{"formula": "orthorhombic TaMoRuCo₄Rh", "sg": "Amm2, No. 38", "case": "+3% [100] uniaxial strain", "xc": "DFT-HSE06", "cell volume per atom [A^3/atom]": 12}
{"formula": "tetragonal RuRhCo₂Al₄", "sg": "I4/mmm, No. 139", "case": "biaxial ε∥ = -1.5%, (001) plane", "xc": "SevenNet-l3i5 (machine-learned potential)", "cell volume per atom [A^3/atom]": 12}
{"formula": "LTO La₂NiO₄", "xc": "DFT-r2SCAN", "cell volume per atom [A^3/atom]": 14, "measured": "volume = 13.46 Å³/atom (diffraction)"}
{"formula": "cubic ZnN₂O₆", "sg": "Pa3̄, No. 205", "case": "-0.8% [110] uniaxial strain", "xc": "PET-OMat-S+D3(BJ) (machine-learned potential)", "cell volume per atom [A^3/atom]": 12}
{"formula": "tetragonal Al₈Pb", "sg": "I4/mmm, No. 139", "xc": "DFT-HSE06", "cell volume per atom [A^3/atom]": 18}
{"formula": "tetragonal Ca₂LaInSi", "sg": "I4mm, No. 107", "case": "biaxial ε∥ = -1.5%, (001) plane", "xc": "DFT-PBEsol", "cell volume per atom [A^3/atom]": 28}
{"formula": "tetragonal TiNbN₂", "sg": "P4/mmm, No. 123", "case": "biaxial ε∥ = +1.6%, (001) plane", "xc": "PET-MAD-S 1.6 (machine-learned potential)", "cell volume per atom [A^3/atom]": 10}
{"formula": "tetragonal Mo₃Cr₂", "sg": "P4/mmm, No. 123", "xc": "PET-OMat-S (machine-learned potential)", "cell volume per atom [A^3/atom]": 14}
{"formula": "Ba2Re2Rh2As3P", "sg": "C2", "case": "at 4.5 GPa", "xc": "MACE-MPA-0 (machine-learned potential)", "cell volume per atom [A^3/atom]": 21}
{"formula": "CaAt2", "sg": "P-3m1", "case": "+3% biaxial strain in the (0001) plane", "xc": "HSE06+D3", "cell volume per atom [A^3/atom]": 46}
{"formula": "cubic xenon (Xe)", "sg": "Fm3̄m, No. 225", "case": "pressurized to 4 GPa", "xc": "PBEsol+D3", "cell volume per atom [A^3/atom]": 40}
{"formula": "orthorhombic YLu₂TaO₇", "sg": "Cmcm, No. 63", "case": "biaxial ε∥ = +1.5%, (001) plane", "xc": "DFT-HSE06", "cell volume per atom [A^3/atom]": 13}
{"formula": "orthorhombic nickel trialuminide (NiAl₃)", "sg": "Pmmm, No. 47", "case": "biaxial ε∥ = -1.6%, (010) plane", "xc": "EAM (force field)", "cell volume per atom [A^3/atom]": 14}
{"formula": "tetragonal Sr₂ScRuO₆", "sg": "P4/mmm, No. 123", "case": "P4/mmm chemical order, 33% hetero-pairs", "xc": "DFT-r2SCAN", "cell volume per atom [A^3/atom]": 13}
{"formula": "monoclinic Pd₃PtNi₆", "sg": "Pm, No. 6", "case": "Pm chemical order, 54% hetero-pairs", "xc": "EAM (force field)", "cell volume per atom [A^3/atom]": 13}
{"formula": "rhombohedral MnPd₂Al₄", "sg": "R3̄m, No. 166", "case": "opposite spins on successive (0001) layers", "xc": "DFT-PBEsol", "cell volume per atom [A^3/atom]": 15}